formula & symmetry & system & functional & average volume per atom [Å³/atom] & observed \\
\hline
Ti$_{2}$CoPtSi$_{2}$ & P2$_{1}$/m, monoclinic & ε_[100] = +1.2%, uniaxial & SevenNet-0 (machine-learned potential) & 14.0 & - \\
Lu$_{2}$O$_{3}$ & P$\bar{4}$m2, tetragonal & - & SevenNet-l3i5 (machine-learned potential) & 14.7 & Lu2O3 (I213): volume 13.94 Å³/atom (diffraction) \\
Mo$_{2}$Se$_{3}$Te & P3m1, trigonal & - & PBE+D3(BJ) & 20.8 & - \\
Pr2Co7BP2 & P6/mmm & - & DFT-PBE & 13.3 & - \\